- tetragonal Pd2B (I4/mcm): HSE cell volume per atom 11.7 Å^3/atom; vs measured: Pd2B (Pnnm): volume 12.47 Å³/atom (diffraction)